Q: What does WC give for cubic BaSrHfZrO6 [F-43m] (remark: doubtful: it includes the strain energy of another functional's geometry)?
A: The formation energy is -3.4 eV per atom.

Q: What does SevenNet-0 (machine-learned potential) give for thiogallate-type cadmium aluminum selenide?
A: The volume is 27 Å³ per atom.
When it is measured, the volume is 25.20 Å³/atom (diffraction).

Task: estimate the PW91 result for orthorhombic ZrTa2HfN4 [Cmmm] (at a pressure of 3 GPa).
Answer: volume 11 Å³ per atom

Q: What does DFT-PBEsol give for trigonal WVN2 [P-3m1]?
A: The lowest optical phonon at the zone centre (negative if imaginary) is 209.4 cm⁻¹.

Task: estimate the DFT-r2SCAN result for tetragonal Re2OsB2 [P4/mbm].
Answer: formation energy -0.1 eV per atom

Q: What does PET-OMat-S (machine-learned potential) give for monoclinic ordered TaAs1.5P0.5 [Cm] (uniaxial [001] strain of +1%) (remark: without LO-TO splitting)?
A: The highest zone-center phonon frequency is 319 cm⁻¹.

Q: What does optB88-vdW give for rhombohedral Hf2Ta3C5 [R-3m]?
A: The formation energy is -0.9 eV per atom.

Task: estimate the RPBE result for hexagonal NbP (niobium phosphide) [P63/mmc] (wurtzite starting geometry).
Answer: computed band gap 0.0 eV
In experiments on NbP (non-centrosymmetric tetragonal, I41md), the band gap is 0 eV (metallic, no gap).

Q: What does PET-OMat-S (machine-learned potential) give for orthorhombic HfSnO4 [P21212]?
A: The volume is 12 Å³ per atom.

Q: What does EAM (force field) give for tetragonal Fe5Pt3Ni2 [P4/mmm] (under biaxial strain of -4.5% in the (100) plane)?
A: The energy relative to the unstrained cell is 30.70 meV/atom and the mean in-plane stress, positive in tension is -8.543 GPa.

Task: estimate the optB88-vdW result for beta-cobalt.
Answer: density of states within about 0.2 eV of the Fermi level 1.144 states/eV per atom, mean Fermi velocity 3.725 10⁵ m/s, spin polarisation near the Fermi level -73.15 % and largest spin moment on one atom 1.594 μB
In experiments on Co (cubic close-packed (fcc), nanocrystalline, Fm-3m), the ordered moment is 1.8 μB (film, 21.6 nm, for Co, 300 K, SQUID magnetometry).

Q: What does DFT-PBE give for HfZrIr6B [P4mm]?
A: The volume is 15 Å³ per atom.

Task: estimate the DFT-HSE06 result for a free-standing 2D crystal of SnS2 (tin disulfide).
Answer: computed smallest direct gap 2.639 eV

Q: What does DFT-PBE give for rhombohedral Ti2NbTa2C5 [R3m]?
A: The density of states within about 0.2 eV of the Fermi level is 0.310 states/eV per atom.

Task: estimate the DFT-PBEsol result for LiCo3C [Pm-3m] (on the lattice of ScCo3C).
Answer: net magnetic moment 0.4 μB per atom

Q: What does DFT-PBEsol give for monoclinic ordered CdS0.5Se0.5 [C2]?
A: The energy relative to the I212121 order is 0.646 meV/atom.

Q: What does LDA (VWN) give for orthorhombic VOCl (vanadium(III) oxychloride) [Pmmn] (under biaxial strain of -2.4% in the (001) plane)?
A: The net magnetic moment is 0.7 μB per atom.

Q: What does WC give for monoclinic NbVW2 [P2/m] (P2/m atomic arrangement with 50% mixed pairs)?
A: The density of states within about 0.4 eV of the Fermi level is 0.782 states/eV per atom.

Task: estimate the PET-OMAD-S (machine-learned potential) result for ε-tantalum nitride [P-62m] (under biaxial strain of +3% in the (0001) plane).
Answer: volume 12 Å³ per atom
Measurements on unstrained TaN (P-62m) find a volume of 11.34 Å³/atom (diffraction).

Q: What does DFT-HSE06 give for orthorhombic SrSc2HfO6 [Pmc21]?
A: The computed band gap is 5.6 eV.

Task: estimate the PBE+D3(BJ)+U result for Zn6S2Se3Te [P3m1].
Answer: mean electron effective mass 0.14 electron masses

Q: What does DFT-r2SCAN give for orthorhombic Tl6SiGeF14 [Cmmm] (under biaxial strain of +1.2% in the (100) plane)?
A: The energy relative to the unstrained cell is 0.514 meV/atom and the mean in-plane stress, positive in tension is 0.783 GPa.

Task: estimate the GFN1-xTB (tight binding) result for orthorhombic Co3NiSi8 [Cmmm] (under biaxial strain of +2% in the (010) plane).
Answer: energy relative to the unstrained cell 4.161 meV/atom and mean in-plane stress, positive in tension 2.573 GPa

Q: What does DFT-r2SCAN give for cubic VCoSi [F-43m] (under biaxial strain of +1% in the (001) plane)?
A: The lowest optical phonon at the zone centre (negative if imaginary) is 295.3 cm⁻¹.

Q: What does PBE+D3(BJ) give for SnSi4C7 [P-6]?
A: The density is 3.298 g/cm³, the mean distance to the nearest neighbour is 1.690 Å, the lattice constant a is 5.304 Å, the lattice constant c is 6.511 Å and the mean distance from the Sn site to its 3 nearest neighbours is 2.105 Å.

Q: What does DFT-PBE give for tetragonal CoNi3Al8 [P4/mmm]?
A: The computed band gap is 0.0 eV.

Task: estimate the DFT-PBE result for MnP-type nickel monosilicide [Pnma] (at a pressure of 15 GPa).
Answer: density of states within about 0.2 eV of the Fermi level 0.225 states/eV per atom

Q: What does rigid-ion Morse (force field) give for monoclinic Ti3SiO8 [C2/m] ((001)-plane biaxial strain: +1.6%, cell clamped out of plane)?
A: The energy relative to the unstrained cell is 9.046 meV/atom and the mean in-plane stress, positive in tension is 8.799 GPa.

Task: estimate the rigid-ion Morse (force field) result for B1 zinc oxide (under biaxial strain of +1.6% in the (001) plane).
Answer: volume 9 Å³ per atom
In the lab, unstrained ZnO (P63mc) shows a volume of 11.90 Å³/atom (298 K, diffraction).

Q: What does revPBE give for rhombohedral TiVO3 [R3c] (at a pressure of 5 GPa)?
A: The largest spin moment on one atom is 1.388 μB.

Task: estimate the DFT (LDA) result for cubic potassium antimonide (at a pressure of 2 GPa).
Answer: lattice constant a 7.935 Å, density 3.178 g/cm³, mean distance to the nearest neighbour 3.436 Å, shortest distance from Sb to its first shell of neighbours 3.436 Å, longest distance from Sb to its first shell of neighbours 3.436 Å and change in volume -9.059 %
When K3Sb (cubic, BiF3 type, Fm-3m) at ambient pressure is measured, a = 8.493 Å. When K3Sb (cubic, Fm-3m) at ambient pressure is measured, the density is 2.59 g/cm³ (X-ray density).

Q: What does optB86b-vdW give for orthorhombic ordered Ta0.5Nb0.5P [Pmm2] (remark: doubtful: it includes the strain energy of another functional's geometry)?
A: The formation energy is -1.0 eV per atom.